| formula | symmetry | system | theory | remark | result | lab value |
|---|---|---|---|---|---|---|
| intermetallic FePt$_{5}$ | P4/mmm, #123 | parallel spin alignment | GGA-PBEsol | - | volume per atom 14.5 Å^3/atom | - |
| ScSiGe | Cmcm, #63 | - | HSE06 | - | ΔE$_{f}$ -0.43 eV atom⁻¹ | - |
| V$_{4}$PbC$_{2}$As | P-6m2, #187 | - | PET-OMat-S (machine-learned potential) | - | ΔE$_{f}$ -0.39 eV atom⁻¹ | - |
| intermetallic La$_{2}$PdNiPb$_{2}$ | P-6m2, #187 | - | TM | - | volume per atom 24.1 Å^3/atom | - |
| palladium silicide (Pd$_{2}$Si) | Fm-3m, #225 | - | HSE06 | - | volume per atom 15.2 Å^3/atom | Pd2Si (P-62m): volume 13.94 Å³/atom (diffraction) |
| CsRbIrCl4Br2 | I-4m2 | +3.6% biaxial strain in the (001) plane | PBEsol+SOC | - | total magnetic moment per atom 0.04 μB per atom | - |
| magnesium silver hafnium selenide MgAg$_{2}$HfSe$_{4}$ | I-4, #82 | - | HSE06 | - | crystallographic density D$_{x}$ 5.521 g cm⁻³; average nearest-neighbor distance 2.572 Å; a 6.097 Å; unit cell dimension c 11.88 Å; average Hf-site bond length (4 nearest neighbors) 2.524 Å | - |
| cerium iridium cobalt silicide CeIrCoSi$_{2}$ | I-4m2, #119 | - | GGA-PBEsol | - | density of states within about 0.2 eV of the Fermi energy 1.119 states/eV per atom | - |
| gallium selenide GaSe$_{2}$ | P1, #1 | +1.6% uniaxial strain parallel to [100] | SCAN | - | effective mass of electrons 0.24 m0 | - |
| Pb$_{4}$CdS$_{2}$Te$_{3}$ | Cm, #8 | - | GGA-PBEsol | - | directional harmonic mean hole mass ⟨1/m$_{h}$*⟩⁻¹ 0.196 m0 | - |
| intermetallic CaPt$_{2}$AlSn | P4/nmm, #129 | - | r²SCAN | - | lowest zone-center optical phonon frequency (negative if imaginary) 43.60 cm-1 | - |
| InGaNAs | Pmm2 | - | LDA | doubtful: it includes the strain energy of another functional's geometry | ΔE$_{f}$ -0.07 eV atom⁻¹ | - |